| crystal | symmetry | system | experimental value | functional | remark | result |
|---|---|---|---|---|---|---|
| Hf2TiTe6 | - | neutral Te vacancy (next to 3 Hf) in a sheet, 27-atom cell | - | HSEsol | - | work function 4.62 eV |
| Ti2Co3Ga | P-3m1 | (10-10)-oriented surface, 10.6 Å thin film | - | MS-PBEl | - | theoretical band gap 0.00 eV |
| Hf2ZrTiO8 | Pm | neutral Hf vacancy (site 1 of 2), 24-atom cell | - | vdW-DF2 | - | net spin moment of the cell 4 μB; largest spin moment on one atom 0.860 μB |
| Ca2La2InSnGe4 | P2/m | - | - | r2SCAN | - | density of states within about 0.4 eV of the Fermi level 0.351 states/eV per atom; energy of mixing from La4InSnGe4 and Ca4InSnGe4 in the P4/m structure -19.45 meV/atom |
| Mn5Fe3 | Cmmm | neutral Fe vacancy (next to 4 Fe and 8 Mn), 32-atom cell | - | HSEsol | doubtful: the result may owe much to the strain of another method's geometry | net spin moment of the cell 107.3 μB; largest spin moment on one atom 3.837 μB |
| BaIrAlO6 | P312 | neutral Ba interstitial, 54-atom cell, from the pure elements | - | r2SCAN | doubtful | defect formation energy -5.28 eV |
| Ba2ScPd4Sb3 | P-4m2 | - | - | LDA | - | density of states within about 0.4 eV of the Fermi level 0.570 states/eV per atom |
| LaPdSn2 | Cmcm | (100)-oriented surface, 9.0 Å thin film | - | r2SCAN | - | mean distance to the nearest neighbour 2.787 Å; distance between the film's outermost nuclei 7.281 Å; shortest distance between two atoms 2.590 Å |
| Ca3VN3 | Cmcm | Cd_V, substitution level 1/4 | - | PBEsol | - | net spin moment of the cell 1 μB; largest spin moment on one atom 0.281 μB |
| Li2SrGeS4 | I-42m | - | volume 20.73 Å³/atom (293 K, diffraction) | PET-OMAD-S (machine-learned potential) | - | volume 20.4 Å³/atom |
| Ta4Al2CN | P-3m1 | O substituting for N, 1 in 4 | - | LDA | - | density of states within about 0.4 eV of the Fermi level 0.357 states/eV per atom |
| LaPtAlSi2 | I4mm | (100)-oriented surface, 6.5 Å thin film | - | rev-vdW-DF2 | doubtful: it includes the strain energy of another functional's geometry | surface energy 1.23 J/m2 |
| TiMn2Pt3 | Cmmm | (010)-oriented surface, 5.9 Å thin film | - | SevenNet-0 (machine-learned potential) | not the ground state | surface energy 1.44 J/m2 |
| ZrTiSnS6 | P3m1 | Ta substituting for Ti, 1 in 4 | - | r²SCAN+D3(BJ) | doubtful | net spin moment of the cell 1 μB |
| PtPdTe2Se2 | P21/c | - | - | sX-LDA | - | theoretical band gap 0.00 eV |
| Cu2HgGeSe2Te2 | Fmm2 | (110)-oriented surface, 8.9 Å thin film | - | r²SCAN+SOC | - | ionization energy 4.90 eV |
| SrRuSb2 | P4/nmm | (100)-oriented surface, 8.7 Å thin film | - | r²SCAN+D3(BJ)-ATM | - | work function 3.86 eV |
| Zr2Ti3Ge4 | P21/c | (010)-oriented surface, 6.9 Å thin film | - | r²SCAN+D3(BJ)-ATM | - | theoretical band gap 0.00 eV |
| ordered In0.5Ga0.25Al0.25P0.5As0.5 | C2 | - | - | SevenNet-0 (machine-learned potential) | - | transverse speed of sound in a polycrystal 2.428 km/s; elastic Debye temperature 277.4 K |
| MnCr2O8 | P-3 | freestanding sheet, 1 monolayer | - | LDA | - | net moment 0.27 μB/atom |
| Ga5As3Se3 | Pmm2 | S_As (site 1 of 2), substitution level 1/12 | - | r2SCAN | - | lattice constant a 3.974 Å; lattice constant b 11.84 Å; lattice constant c 5.648 Å; mean distance from the doped site to its 4 nearest neighbours 2.466 Å; change in volume per atom 0.462 % |
| YNiAu | P21/c | In substituting for Au, 1 in 8 | - | r²SCAN+SOC | doubtful: it includes the strain energy of another functional's geometry | substitution energy 0.44 eV |
| Ca5YAg3 | Amm2 | - | - | PET-OMat-S (machine-learned potential) | - | volume 30.2 Å³/atom |
| Zr2Sn2S7Se | Pm | - | - | rVV10 | - | energy of formation -1.01 eV/atom |